Calculated properties

We ran HISS on monoclinic GaTe (based on the r²SCAN-rVV10 crystal structure) and found that its calculated band gap is 1.9 eV. When it is measured, the band gap is 1.66 eV (monoclinic layered, photoluminescence).
When La₂O₂Te (I4/mmm, No. 139) is calculated with r2SCAN, corrected for spin-orbit coupling, the calculated band gap is 2.3 eV.
When alpha-GeSe is calculated with RPBE (remark: it relaxed far from the starting structure), the calculated band gap is 1.6 eV. Measurements on it find a band gap of 1.13 eV (single crystal, room-temperature absorption).
We ran HSE06 on chalcopyrite ZnSiP₂ and found that its calculated band gap is 2.0 eV. In the lab, it shows a band gap of 2.05 eV (chalcopyrite, single crystal, 298 K, approximate value).
When Na2ZnGe2Se6 (I4/mcm) (on the r2SCAN+rVV10 structure) is calculated with HSE06 with spin-orbit coupling, the calculated band gap is 2.2 eV. Experiment gives Na2ZnGe2Se6 (tetragonal) a band gap of 2.36 eV.
We ran evGW0 on vacancy-ordered double perovskite Rb2TeBr6 (Fm-3m) (on the r2SCAN+rVV10 structure) and found that its calculated band gap is 3.5 eV. Experiment gives it an optical gap of 2.07 eV (powder, UV-visible absorption edge).
We ran r2SCANh on NZP-type RbTi₂(PO₄)₃ and found that its calculated band gap is 4.1 eV.
We ran G0W0@PBE on B1 LiCl (based on the r2SCAN crystal structure) and found that its calculated band gap is 9.1 eV. As measured, it has a band gap of 9.3 eV (NaCl structure).
When rhombohedral Sb₂Te₃ (R3̄m, No. 166) (based on the r²SCAN-rVV10 crystal structure) is calculated with HSE06 with spin-orbit coupling, the calculated band gap is 0.0 eV. As measured, Sb2Te3 (R-3m) has a band gap of 0.3 eV (rhombohedral).
When SnP2S6 (R3) (on the r2SCAN+rVV10 structure) is calculated with an optimally tuned hybrid with spin-orbit coupling, the calculated band gap is 2.5 eV. As measured, it has a band gap of 2.3 eV (layered rhombohedral R3, single crystal, UV-Vis-NIR transmission).
We ran PBE+U on InVO₄ (Cmcm, No. 63) and found that its calculated band gap is 3.0 eV.
We ran r2SCAN+D4 on inverse spinel CoGa₂O₄ (Imma, No. 74) and found that its calculated band gap is 0.9 eV. In experiments on CoGa2O4 (spinel, Fd-3m), the optical gap is 3.55 eV (single crystal, ellipsometry).